Calculated properties

Experimentally, CdS (F-43m) has a band gap of 2.5 eV (cubic, 298 K). According to HSEsol, zinc blende cadmium sulfide (F-43m) has a calculated Eg (direct) of 1.911 eV.
At the HSE06 level, a two-dimensional structure of aluminum chloride (C2/m) (3 monolayers) shows a calculated Eg (direct) of 6.759 eV.
At the HSE06 level, the (11-20) facet of In3P2Sb (P3m1) (4.4 Å thick) shows a calculated Eg (direct) of 2.381 eV.
According to PBE0@PBE, the (11-20) facet of ordered Mg0.5Zn0.5S0.5Se0.5 (P3m1) (4.0 Å thick) has a calculated Eg (direct) of 4.908 eV.
According to PBE0@PBE, Sn2SSe3 (Pm) has a calculated Eg (direct) of 1.993 eV.
According to GGA-PBE, AuLi3S2 (Ibam) has a calculated Eg (direct) of 1.997 eV.
According to HSE06@PBE, the (11-20) surface of CaBe2CS (P3m1) (6.9 Å film) has a calculated Eg (direct) of 2.721 eV.
In experiments on AlN (F-43m), the smallest direct gap is 5.93 eV (film, spectroscopic ellipsometry). At the HSE06@PBE level, the (110) facet of aluminum nitride (F-43m) (9.3 Å thick) shows a calculated Eg (direct) of 4.209 eV.